formula  space group  case  experiment  method  remark  result
Mg4Si3GeN8  P1  -  -  r2SCAN  -  length of lattice vector a 5.029 angstrom; unit cell dimension b 5.327 angstrom; lattice constant c 6.493 angstrom; density ρ 3.495 g/cm3; mean NN distance 1.830 angstrom; shortest center-to-vertex distance in the Si coordination polyhedron 1.736 angstrom
Ta₂Pd  P4/nmm  -  -  r2SCAN  -  length of lattice vector a 3.287 angstrom; lattice constant c 9.391 angstrom; density ρ 15.33 g/cm3; mean NN distance 2.750 angstrom; shortest center-to-vertex distance in the Ta coordination polyhedron 2.713 angstrom; distance from Ta to its farthest first-shell neighbor 3.296 angstrom
Mn₂OsSi  Pmmm  +1.2% biaxial strain in the (100) plane  -  PBEsol  doubtful  length of lattice vector a 2.861 angstrom; unit cell dimension b 4.071 angstrom; lattice constant c 4.156 angstrom; density ρ 11.26 g/cm3; mean NN distance 2.488 angstrom; shortest center-to-vertex distance in the Os coordination polyhedron 2.488 angstrom
wurtz-stannite Ag₂CdSiS₄  -  -  a = 7.957 Å (single crystal, 294 K, single-crystal X-ray diffraction, on the paper's own axes)  r2SCAN  -  length of lattice vector a 7.648 angstrom; unit cell dimension b 7.045 angstrom; lattice constant c 6.606 angstrom; density ρ 4.520 g/cm3; mean NN distance 2.281 angstrom; shortest center-to-vertex distance in the Si coordination polyhedron 2.128 angstrom
Ba₂InO₃Br  P4/nmm  -  -  r2SCAN  -  length of lattice vector a 4.261 angstrom; lattice constant c 15.61 angstrom; density ρ 6.064 g/cm3; mean NN distance 2.437 angstrom
Sc₂InGaN₄  Cmmm  +2.4% biaxial strain in the (100) plane  -  r2SCAN  -  length of lattice vector a 6.273 angstrom; unit cell dimension b 9.304 angstrom; lattice constant c 3.225 angstrom; density ρ 5.830 g/cm3; mean NN distance 2.221 angstrom; shortest center-to-vertex distance in the Sc coordination polyhedron 2.249 angstrom
Mo₃B₄  Immm  -  -  r2SCAN  -  length of lattice vector a 3.073 angstrom; unit cell dimension b 3.149 angstrom; lattice constant c 13.89 angstrom; density ρ 8.178 g/cm3; mean NN distance 2.025 angstrom
divanadium pentasulfide  P2₁/m  +1% biaxial strain in the (001) plane  unstrained V2S5 (phase not stated): density = 3 g/cm³ (288 to 298 K)  r²SCAN+D3(BJ)  -  length of lattice vector a 7.592 angstrom; unit cell dimension b 4.508 angstrom; lattice constant c 8.304 angstrom; density ρ 3.066 g/cm3; mean NN distance 2.153 angstrom; shortest center-to-vertex distance in the V coordination polyhedron 2.026 angstrom
MgCd₂S₃  P3m1  -  -  r2SCAN  -  length of lattice vector a 4.119 angstrom; lattice constant c 20.01 angstrom; density ρ 3.901 g/cm3; mean NN distance 2.501 angstrom; shortest center-to-vertex distance in the S coordination polyhedron 2.450 angstrom; distance from S to its farthest first-shell neighbor 2.552 angstrom
HfZrS₃Te  Cm  -0.75% biaxial strain in the (100) plane  -  r²SCAN+D3(BJ)  -  length of lattice vector a 14.13 angstrom; unit cell dimension b 3.706 angstrom; lattice constant c 6.394 angstrom; density ρ 5.487 g/cm3; mean NN distance 2.588 angstrom; shortest center-to-vertex distance in the S coordination polyhedron 2.512 angstrom
NiCu₂  P-3m1  -  -  r2SCAN  -  length of lattice vector a 2.494 angstrom; lattice constant c 6.140 angstrom; density ρ 9.330 g/cm3; mean NN distance 2.489 angstrom
BrI  Cmcm  -  BrI (Cmc21): density = 4.4157 g/cm³ (273 K)  rVV10  -  length of lattice vector a 7.042 angstrom; unit cell dimension b 4.657 angstrom; lattice constant c 8.954 angstrom; density ρ 4.678 g/cm3; mean NN distance 2.813 angstrom; avg. distance from I to its 2 NNs 2.813 angstrom
InAlB₂P₄  Pmm2  at 2.5 GPa  -  HSE06  -  length of lattice vector a 3.497 angstrom; unit cell dimension b 7.001 angstrom; lattice constant c 5.345 angstrom; density ρ 3.646 g/cm3; mean NN distance 2.125 angstrom; shortest center-to-vertex distance in the B coordination polyhedron 2.031 angstrom
TaV₃C₄  Pm-3m  -  -  PBEsol  -  length of lattice vector a 4.222 angstrom; density ρ 8.425 g/cm3; mean NN distance 2.111 angstrom
SnGe₃S₂Se₂  R3m  -1.5% biaxial strain in the (0001) plane  -  PBEsol  -  length of lattice vector a 3.845 angstrom; lattice constant c 40.13 angstrom; density ρ 5.416 g/cm3; mean NN distance 2.641 angstrom; shortest center-to-vertex distance in the Se coordination polyhedron 2.644 angstrom; distance from Se to its farthest first-shell neighbor 2.922 angstrom
Zr₂TiNbN₄  I4/mmm  -  -  PBEsol  -  length of lattice vector a 4.437 angstrom; lattice constant c 8.861 angstrom; density ρ 7.219 g/cm3; mean NN distance 2.195 angstrom
Sn₃Te  P4/mmm  -  -  r2SCAN  -  length of lattice vector a 4.380 angstrom; lattice constant c 6.261 angstrom; density ρ 6.688 g/cm3; mean NN distance 3.097 angstrom
RbKCdO₂  I4mm  -  -  r2SCAN  -  length of lattice vector a 3.998 angstrom; lattice constant c 14.30 angstrom; density ρ 3.908 g/cm3; mean NN distance 2.270 angstrom
AuSnSb₂  Cmmm  at 2 GPa  -  PBEsol  -  length of lattice vector a 5.838 angstrom; unit cell dimension b 8.160 angstrom; lattice constant c 4.124 angstrom; density ρ 9.453 g/cm3; mean NN distance 2.794 angstrom; shortest center-to-vertex distance in the Au coordination polyhedron 2.752 angstrom
Be₂SnGeAs₄  I-4  +2% biaxial strain in the (001) plane  -  HSE06  -  length of lattice vector a 5.610 angstrom; lattice constant c 10.90 angstrom; density ρ 4.929 g/cm3; mean NN distance 2.344 angstrom; shortest center-to-vertex distance in the Sn coordination polyhedron 2.606 angstrom; distance from Sn to its farthest first-shell neighbor 2.606 angstrom
Ba3V2O8  R-3m  +0.75% uniaxial strain along [1-100]  unstrained Ba3V2O8 (R-3m): density = 5.14 g/cm³; unstrained Ba3V2O8 (R-3m): a = 5.791, c = 21.321 Å (diffraction)  r2SCAN  -  length of lattice vector a 5.818 angstrom; lattice constant c 21.31 angstrom; density ρ 5.144 g/cm3; mean NN distance 1.929 angstrom; shortest center-to-vertex distance in the Ba coordination polyhedron 2.612 angstrom; distance from Ba to its farthest first-shell neighbor 2.971 angstrom
ZrNb₃C₄  Pmmm  -  -  PBEsol  -  length of lattice vector a 3.176 angstrom; unit cell dimension b 4.505 angstrom; lattice constant c 6.371 angstrom; density ρ 7.615 g/cm3; mean NN distance 2.232 angstrom
Cu₂InAlSe₄  I-4  +0.75% biaxial strain in the (001) plane  -  HSE06  -  length of lattice vector a 5.777 angstrom; lattice constant c 11.28 angstrom; density ρ 5.162 g/cm3; mean NN distance 2.448 angstrom; shortest center-to-vertex distance in the In coordination polyhedron 2.601 angstrom; distance from In to its farthest first-shell neighbor 2.601 angstrom
InGaPBi  P3m1  -  -  r2SCAN  -  length of lattice vector a 4.311 angstrom; lattice constant c 7.117 angstrom; density ρ 6.154 g/cm3; mean NN distance 2.515 angstrom